DFT results

r2SCAN meta-GGA gives the (001) surface of Cu2Sb-type MnAlGe (space group P4/nmm) (slab: large) an energy of hydrogen adsorption with the regularized-restored SCAN (r²SCAN) functional of -0.26 eV, an energy of nitrogen adsorption with the regularized-restored SCAN (r²SCAN) functional of 0.39 eV and an E_ads(H) − E_ads(N) (r2SCAN) of -0.66 eV.
DFT (PBEsol) gives Li₂B₃C₃ (space group P6₃/mcm, No. 193) a ρ_calc of 2.03 g cm⁻³ and a N(E_F) of 0.21 per eV per atom.
r²SCAN+rVV10 gives lithium indium ditelluride (space group P-4m2, No. 115) a bulk modulus B_0 of 30 GPa.
In the lab, InVO4 (Cmcm) shows a volume of 13.53 Å³/atom (diffraction). r2SCAN meta-GGA predicts that indium orthovanadate-III has a mean atomic volume of 13.6 Å³ per atom.
r²SCAN+D4 gives Th₂C (space group R-3m, No. 166) a formation energy per atom of -0.27 eV per atom.
r2SCAN meta-GGA predicts that MgGa2GeO6 (space group R3) has a bulk modulus B_0 of 213 GPa.
HSE06 hybrid DFT gives SnGe₂O₆ (space group P4₂/mnm, No. 136) a calculated E_g of 3.30 eV.
r2SCAN meta-GGA gives ZrSi₂N₄ (space group R-3m, No. 166) a net magnetic moment μ of 0.00 μ_B/atom.